Crystal; Symmetry; System; observed; Theory; Remark; Result
neptunium trichloride (NpCl₃); P6₃/m, no. 176; -; -; HSE06+SOC; -; "maximum local spin moment 3.620 μ_B; largest magnitude of the atomic orbital moment μL 5.530 μ_B"
Gd2MoO6; I-42m; at 12 GPa; -; r2SCAN; -; maximum local spin moment 6.746 μ_B
CrPt₂In intermetallic; P4/mmm, no. 123; -1.2% (001) biaxial strain; -; r2SCAN; -; "maximum local spin moment 3.764 μ_B; elastic strain energy 2.803 meV atom⁻¹; average of the two in-plane principal stresses (tension taken as positive) -2.460 GPa"
CrSCl; P3m1; at 2 GPa; -; LDA; -; "maximum local spin moment 2.672 μ_B; magnetocrystalline anisotropy energy (positive for an easy axis) 0.022 meV atom⁻¹; uniaxial magnetocrystalline anisotropy constant Ku (positive for easy axis) 0.209 MJ/m³; orbital moment m_orb of the most strongly magnetic element -0.020 μ_B"
CoBaSeSO₈; Cm, no. 8; parallel spin configuration; -; HSE06; -; maximum local spin moment 2.736 μ_B
Hf₃CrMn₂Si₆ (hafnium chromium manganese silicide); Immm, no. 71; -; -; PBE; -; maximum local spin moment 1.470 μ_B
TiMn₂Se₆ (titanium manganese selenide); P-3m1, no. 164; at p = 3 GPa; -; HSE06; -; maximum local spin moment 3.666 μ_B
C₈H₂₈F₁₀N₄O₂Ti₂; P2₁/c, no. 14; -; -; MS0; not the ground state; maximum local spin moment 0.000 μ_B
NiLaBaPO₆; Cm, no. 8; -; -; HSE06; -; maximum local spin moment 1.752 μ_B
CoZn2Se2O9; P21/m; -; -; PBE+U; -; maximum local spin moment 2.710 μ_B
C14H14NiO16; P-1; -; -; OFR2; -; maximum local spin moment 1.634 μ_B
NdSH; P4/nmm, no. 129; -; -; HLE17; -; maximum local spin moment 2.971 μ_B
LiLa₂FeO₆ (lithium lanthanum iron oxide); R-3, no. 148; -; -; HLE17; not the ground state; maximum local spin moment 2.665 μ_B
RbFeGaF6; P312; -; -; HSE06; -; maximum local spin moment 3.643 μ_B
alpha-NiMoO4; C2/m; -; ordered moment 1.45 μB (for Ni, 1.5 K, neutron powder diffraction); r2SCAN; -; maximum local spin moment 1.659 μ_B
LaCuF₆ (lanthanum copper fluoride); R-3m, no. 166; constrained to the AcCuF₆ lattice; -; r²SCANh; -; maximum local spin moment 1.206 μ_B
Ca3Co2O6; R-3c; -; ordered moment 5.3 μB (for Co, CoII site, long-period incommensurate structure, moments along c, neutron diffraction); r2SCAN; -; maximum local spin moment 2.898 μ_B
MgMn₃Te₄ (magnesium manganese telluride); P-43m, no. 215; -; -; BLYP; not the ground state; maximum local spin moment 4.291 μ_B
MnPt₄Ni₅ intermetallic; P4/m, no. 83; -; -; PBEsol; -; maximum local spin moment 0.000 μ_B
KMnCl3; Pm-3m; -1% biaxial strain in the (111) plane; unstrained KMnCl3 (β, Pnma): ordered moment 3.78 μB (for Mn, spiral magnetic structure); PBEsol+U; -; "maximum local spin moment 4.548 μ_B; elastic strain energy 0.888 meV atom⁻¹; average of the two in-plane principal stresses (tension taken as positive) -0.571 GPa"
MnTiCl₆ (manganese titanium chloride); R-3, no. 148; strained +1.12% in shear between [11-20] and [0001]; -; HLE17; -; maximum local spin moment 4.614 μ_B
RbCrSe₂ (rubidium chromium selenide); C2/c, no. 15; -; -; PBEsol+SOC; -; "maximum local spin moment 1.537 μ_B; largest magnitude of the atomic orbital moment μL 0.001 μ_B"
Cu₂CrGaO₄ (copper chromium gallium oxide); P-3m1, no. 164; parallel spin configuration; -; BLYP; -; maximum local spin moment 2.399 μ_B
CuInCr₄Se₈ (copper indium chromium selenide); F-43m, no. 216; ↑↑↓↓; -; LDA; -; "maximum local spin moment 2.614 μ_B; ΔE relative to the FM-initialised state 31.16 meV per Cr atom"